{"compound": "magnesium orthovanadate (Mg3V2O8)", "space_group": "R-3m, #166", "method": "r²SCAN", "formation energy per atom [eV/atom]": -2.8}
{"compound": "Ga2TiO5", "space_group": "Cmcm", "method": "r²SCAN", "formation energy per atom [eV/atom]": -2.5}
{"compound": "pyroxene ZnCaGe2O6", "method": "a hybrid's calculation of manganese's light (HSE06 ΔSCF on r2SCAN+U's structure, scaled to measurement)", "Mn²⁺ photoluminescence (PL) energy [eV]": 1.848}
{"compound": "Ti4VGe3", "space_group": "P-31m", "system": "(10-10) surface", "method": "r²SCAN", "surface energy σ [J m⁻²]": 2.0}
{"compound": "Ga2Ca5N4", "space_group": "Cmce, #64", "system": "(100) face", "method": "r²SCAN", "surface energy σ [J m⁻²]": 0.7}
{"compound": "KGe3As3", "space_group": "Pnma, #62", "system": "(001) face", "method": "r²SCAN", "surface energy σ [J m⁻²]": 0.3}
{"compound": "paralstonite Ba0.5Ca0.5CO3", "method": "r2SCAN+rVV10", "elastic shear modulus [GPa]": 28, "Young's modulus (Y) [GPa]": 75}
{"compound": "Ba4O3", "space_group": "R-3m, #166", "method": "r2SCAN+rVV10", "V/N [Å³/atom]": 26}